First-principles data

Within r2SCAN, La2N [R-3m] is found to have a largest site-resolved magnetic moment of 0.09 Bohr magnetons, a magnetization of 0.11 T, a magnitude of the spin polarization at the Fermi level of 28 % and a magnetic energy difference ΔE = E_other − E_FM (lowest-energy other order) of 39.4 meV per magnetic atom.
Ir on BO₂-terminated BaZrO₃ under −1% strain with Ge in the oxide surface region was studied in PBE, where its dead-layer equivalent oxide thickness equals 0.465 Å of SiO₂ and its interface separation work (W_sep) equals 2.43 J m-2.
Within r2SCAN, MgZrTeO₆ [P312] is found to have a net magnetization of 0.00 Bohr magnetons per atom.
In the lab, BeS (F-43m) shows a density of 2.36 g/cm³ (ZnS type) and a cohesive energy of 200.8 kcal/mol, or 4.354 eV per atom (zincblende). B3 BeS was studied in r2SCAN+rVV10, where its crystal density equals 2.38 g/cc, its energy above the convex hull of competing phases equals -1237 meV/atom and its atomization energy per atom equals 4.72 eV/atom.
Y2Pd6H [Fm-3m] was studied in r2SCAN, where its ΔE_f equals -0.82 eV/atom.
Within r2SCAN, MgTaB₄ [P6/mmm] is found to have a ΔE_f of -0.51 eV/atom.
β-BaCu₂S₂ was studied in r2SCAN+rVV10, where its ΔE_f equals -1.14 eV/atom.
Within r2SCAN, Ba2PbUO6 [P21/c] is found to have a net magnetization of 0.00 Bohr magnetons per atom.
Hf₂GeS₆ [P-3m1] was studied in r2SCAN+rVV10, where its net magnetization equals 0.00 Bohr magnetons per atom.
Within r2SCAN, Ba₂PtAg [P-3m1] is found to have an atomic volume of 36.7 Å³ per atom.
Within PBE, BaMo2P2 [I4/mmm] is found to have an atomic volume of 21.0 Å³ per atom.
Within r2SCAN, the K₂SnO₃ (011) surface [Pnma] is found to have an IP of 3.67 eV.
SrMg2H6 [P4/mmm] was studied in r2SCAN, where its ΔE_f equals -0.41 eV/atom.
CsPdSb [P4/nmm] was studied in r2SCAN+rVV10, where its net magnetization equals 0.00 Bohr magnetons per atom.
Within PBE, the ThSi₂ (10-11) surface [P6/mmm] is found to have a surface energy per unit area of 0.94 J m-2.
As measured, NdMg5Ni (Cmcm) has a volume of 22.02 Å³/atom (293 K, diffraction). NdMg₅Ni [Cmcm] was studied in r2SCAN, where its atomic volume equals 21.9 Å³ per atom.